stannite Cu2GeS4Zn (No. 121); optB86b-vdW; calculated lowest direct band-gap energy E_dir: 0.526 eV [lab value: band gap = 2.25 eV (stannite, 300 K, direct)]
BaF6Si (No. 148), at the lattice parameters of SrSiF6; DFT-LDA (remark: doubtful); calculated lowest direct band-gap energy E_dir: 8.169 eV
GaAl2As3 (P3m1), +3.6% biaxial strain in the (0001) plane, other dimensions held; HSE06 hybrid DFT; calculated lowest direct band-gap energy E_dir: 1.369 eV; harmonic average of the effective mass of holes over crystal directions: 0.200 m_0; mean in-plane normal stress in the tension-positive convention: 5.890 GPa
HfPtS3Te (No. 156); HSE06 hybrid DFT; calculated lowest direct band-gap energy E_dir: 1.637 eV
Ga2Te5 (gallium telluride) (No. 87), sheared by +1.12% between the [001] and [100] axes; AM05; calculated lowest direct band-gap energy E_dir: 0.792 eV [lab value: Ga2Te5 (I4/m): smallest direct gap = 1.36 eV (film, optical absorption corrected for scattering)]
Tl2RbAsF6 (Fm-3m), on the lattice of Cs2RbAsF6; evGW@r2SCAN; calculated lowest direct band-gap energy E_dir: 5.537 eV; median optical transition energy: 10.98 eV
stannite Ag2S4SnZn; M11; calculated lowest direct band-gap energy E_dir: 5.952 eV
Ag15P4S16Cl3 (I-43d); AK13; calculated lowest direct band-gap energy E_dir: 2.670 eV
CuGaO3SSr2 (No. 129), sheared by +5.4% between the [001] and [110] axes; PBEsol+D3; calculated lowest direct band-gap energy E_dir: 0.636 eV [lab value: unstrained CuGaO3SSr2 (P4/nmm): band gap = 2.43 eV (powder, diffuse reflectance)]
KAlTe2 (potassium aluminum telluride) (No. 84), under biaxial strain of -3% in the (001) plane; GW (G0W0@r2SCAN); calculated lowest direct band-gap energy E_dir: 4.035 eV
BiSF (P63mc); HSE06+D3(BJ); calculated lowest direct band-gap energy E_dir: 2.636 eV; harmonic average of the effective mass of holes over crystal directions: 0.647 m_0
Zn5In2Se8 (I-4m2), on the lattice of Zn5In2S8; HSE06 hybrid DFT; calculated lowest direct band-gap energy E_dir: 2.323 eV
Mo3SSe7W (No. 156); GFN1-xTB (tight binding) (remark: doubtful: it relaxed to a cell whose proportions differ from the given one's by over 8%); calculated lowest direct band-gap energy E_dir: 0.748 eV
ZrMo2O8 (P-3m1), +1% uniaxial strain along [11-20]; DFT-LDA (remark: doubtful: the cells may differ in a second way, such as a distortion that only some of them made, so their differences needn't come from the stated change); calculated lowest direct band-gap energy E_dir: 2.922 eV
Ir2Sn2SeS (Pc), +1.2% biaxial strain in the (010) plane; r2SCAN+rVV10+SOC; calculated lowest direct band-gap energy E_dir: 0.711 eV
AgC2N3 (No. 62), under an applied pressure of 8 GPa; DFT (PBEsol); calculated lowest direct band-gap energy E_dir: 2.784 eV